DFT results

Calculations on Au2PbP2 [Cmcm] (-0.75% biaxial strain in the (001) plane) with GGA-PBEsol yield a volume of 20.4 Å³ per atom. Experiment gives unstrained Au2PbP2 (Cmcm) a volume of 20.64 Å³/atom (diffraction). Calculations on InAlGaAs<sub>3</sub> [Cm] with GGA-PBE yield a volume of 25.5 Å³ per atom.